First-principles data

We ran HSEsol on Cu3P (space group Pm-3m, no. 221) and found that its average volume per atom is 20.6 Å3/atom. When Cu3P (P63cm) is measured, the volume is 12.61 Å³/atom (diffraction).
When Ir2Zr2La (space group I4/mmm, no. 139) (under an applied pressure of 2 GPa) is calculated with hybrid DFT (HSE06), the average volume per atom is 22.3 Å3/atom.
We ran hybrid DFT (HSE06) on BiBa2Sb2 (space group Immm, no. 71) and found that its average volume per atom is 36.8 Å3/atom. As measured, it has a volume of 36.55 Å³/atom (293 K, diffraction).
When Li2NaAs (space group R3m, no. 160) is calculated with DFT-PBEsol, the average volume per atom is 20.6 Å3/atom.
We ran DFT-PBEsol on AgBa2As (space group R3m, no. 160) and found that its average volume per atom is 38.0 Å3/atom.
When CdAu2SiSe2Te2 (space group C2, no. 5) is calculated with AM05, the average volume per atom is 26.6 Å3/atom.
We ran LAK on Pd2SrP2 (space group P4/mmm, no. 123) and found that its average volume per atom is 18.6 Å3/atom. When Pd2SrP2 (I4/mmm) is measured, the volume is 17.48 Å³/atom (diffraction).
We ran DFT (r2SCAN) on Co3ScB2 (space group P6/mmm, no. 191) (under uniaxial strain of +1% in the [11-20] direction) and found that its average volume per atom is 10.1 Å3/atom. In the lab, unstrained Co3ScB2 (P6/mmm) shows a volume of 10.27 Å³/atom (diffraction).